Calculated properties

MgNiGa2 (Cmcm, orthorhombic) / r2SCAN+rVV10 / atomic volume 15.1 Å3/atom
germanium difluoride (P212121, orthorhombic) / evGW0 / computed band gap Eg 7.15 eV
Ba2NdFe3O9 (P-3c1, trigonal) / r2SCAN+U (remark: 4f moments left out) / max. atomic moment 3.76 μ_B / Js 0.00 T / magnetic energy difference ΔE = E_other − EFM (lowest-energy other order) -13.9 meV per magnetic atom
Cu2Si2O5 (P2/c, monoclinic) / r2SCAN+U+rVV10 / D_calc 3.51 g/cm^3 / E_hull (compound itself excluded from the hull) 79 meV per atom
CaLuYO4 (Pnma, orthorhombic) / PBEsol ΔSCF, scaled to measurement / estimated energy of the first Ce³⁺ 4f–5d absorption band 2.40 eV
(0001) Al2SiS2 surface (P-3m1, trigonal) / r2SCAN+D4 / surface energy per unit area 0.10 J/m^2
Y2ZrRu2Ag2 (I4/mmm, tetragonal) / r²SCAN / atomic volume 19.5 Å3/atom
Ag2Al2TeS3 (C2, monoclinic) / r²SCAN / optical dielectric constant calculated with r2SCAN 5.89
Mg3HgTe8 (R-3) / r2SCAN+rVV10 / formation energy -0.54 eV/atom
Cu12Al13SiO27F (Pm, monoclinic) / r2SCAN+U+rVV10 / D_calc 4.98 g/cm^3 / E_hull (compound itself excluded from the hull) 46 meV per atom
9R-silicon carbide / r²SCAN / energy of the next band above the CBM at the same k-point, relative to the CBM 1.21 eV / smallest separation ΔE_min to the next band for near-edge hole states 0.00 eV / smallest principal effective mass of holes 0.94 m0 / mh* along the heaviest direction 1.48 m0 / magnitude of the exchange splitting of the valence band edge 0.00 eV / separation ΔE between the top valence band and the next lower band at the hole band edge 0.00 eV; vs experiment: SiC (6H, P63mc): hole mass 1 m_e (single overall value)
KBe4P3 (R-3m) / HSE / computed band gap Eg 1.32 eV